Calculated properties

1. Mg3RhSn (Cmcm, #63): r2SCAN average volume per atom 19 Å³/atom
2. RhNb8Mo3O32 (P1, #1): r2SCAN average volume per atom 14 Å³/atom
3. LaRhCu (Imma): r2SCAN average volume per atom 18 Å³/atom
4. BaSrCaWO6 (Cm): HSE06 average volume per atom 14 Å³/atom
5. Ba2ZnP2 (Ibam, #72): r2SCAN average volume per atom 29 Å³/atom
6. PbMg24Zn7Te32 (P-43m, #215): HSEsol average volume per atom 32 Å³/atom
7. Hg16Cd16O31Te (Cm, #8): r2SCAN average volume per atom 17 Å³/atom
8. ThAsTe (P4/nmm, #129): r2SCAN average volume per atom 28 Å³/atom
9. α-LiSiON: r2SCAN average volume per atom 10 Å³/atom
10. SrRhSi2 (P21/m, #11): r2SCAN average volume per atom 19 Å³/atom
11. Cu6MgO8 (Fm-3m): r2SCAN average volume per atom 12 Å³/atom
12. SnSbTe3 (P21/m, #11): r2SCAN+rVV10 average volume per atom 32 Å³/atom
13. TiRhZn (P-3m1, #164): r2SCAN average volume per atom 14 Å³/atom
14. Y2MoTe3O12 (Pnma): HSE06+D3 average volume per atom 14 Å³/atom; vs expt.: volume = 13.95 Å³/atom (298 K, diffraction)
15. HfNi4Au (F-43m, #216): r2SCAN average volume per atom 13 Å³/atom
16. ZrN (P63/mmc, #194): r2SCAN average volume per atom 12 Å³/atom; vs expt.: ZrN (Fm-3m): volume = 11.99 Å³/atom (diffraction)
17. La3BiO7 (Cmcm, #63): r2SCAN+rVV10 average volume per atom 16 Å³/atom
18. NbCrAl (Amm2, #38): LDA average volume per atom 14 Å³/atom
19. Bi2OsO6 (C2/c, #15): r2SCAN average volume per atom 13 Å³/atom
20. tetragonal La2CoO4 (I4/mmm, #139): r2SCAN+U average volume per atom 14 Å³/atom; vs expt.: La2CoO4 (Cmce): volume = 13.50 Å³/atom (diffraction)
21. Bi2SnS4 (R-3m): HSE06+D3 average volume per atom 24 Å³/atom
22. CuSbTe (C2/m, #12): optB86b-vdW average volume per atom 28 Å³/atom
23. Gd7LuNi8O16 (P-1, #2): HSE06 average volume per atom 16 Å³/atom
24. SrPd2Bi2 (P21/m, #11): r2SCAN+rVV10 average volume per atom 25 Å³/atom